{"compound": "rhombohedral W5Nb2", "space_group": "No. 166", "method": "optPBE-vdW", "volume [Å³ per atom]": 17}
{"compound": "Sc2GaF9", "space_group": "P-3m1", "system": "-2.4% uniaxial strain along [0001]", "method": "r²SCAN", "volume [Å³ per atom]": 15}
{"compound": "monoclinic NbSeBr2", "space_group": "No. 5", "method": "HSE06+D3", "volume [Å³ per atom]": 28}
{"compound": "tetragonal ZnInAgGeTe4", "space_group": "No. 82", "method": "r²SCAN", "volume [Å³ per atom]": 34}
{"compound": "tetragonal Fe2LuSrO5", "space_group": "No. 123", "method": "GGA-PBEsol", "volume [Å³ per atom]": 11}
{"compound": "trigonal CdLiLaAs2", "space_group": "No. 156", "method": "r²SCAN", "volume [Å³ per atom]": 24}
{"compound": "rhombohedral RhYH6", "space_group": "No. 166", "method": "TPSS", "volume [Å³ per atom]": 8}
{"compound": "γ-Si3N4", "space_group": "Fd-3m", "system": "+1.6% uniaxial strain along [110]", "measured": "unstrained Si3N4 (P63/m): volume = 10.40 Å³/atom (295 K, diffraction)", "method": "GGA-PBEsol", "volume [Å³ per atom]": 8}
{"compound": "monoclinic ScYN2", "space_group": "No. 12", "method": "MACE-MPA-0 (machine-learned potential)", "volume [Å³ per atom]": 13}
{"compound": "GaV2C MAX phase", "system": "+1.2% isotropic strain within the (10-10) plane", "method": "r²SCAN", "volume [Å³ per atom]": 12}
{"compound": "ZnRhF6", "space_group": "R-3", "method": "GGA-PBEsol", "volume [Å³ per atom]": 12}
{"compound": "tetragonal Zr2Ti2O", "space_group": "No. 123", "system": "-0.8% isotropic strain within the (110) plane", "method": "GGA-PBEsol", "volume [Å³ per atom]": 16}
{"compound": "Ca6Mg2CN", "space_group": "P4/mmm", "system": "at 0.5 GPa", "method": "GGA-PBEsol", "volume [Å³ per atom]": 25}
{"compound": "tetragonal ZrGeO4 (zirconium germanate)", "space_group": "No. 125", "measured": "ZrGeO4 (I41/a): volume = 10.41 Å³/atom (diffraction)", "method": "rigid-ion Morse (force field)", "volume [Å³ per atom]": 10}
{"compound": "tetragonal Pt3Fe2Mo", "space_group": "No. 123", "system": "-0.8% isotropic strain within the (001) plane", "method": "MACE-MPA-0 (machine-learned potential)", "volume [Å³ per atom]": 14}
{"compound": "rhombohedral NiCu2Ru5", "space_group": "No. 166", "method": "MACE-MPA-0 (machine-learned potential)", "volume [Å³ per atom]": 13}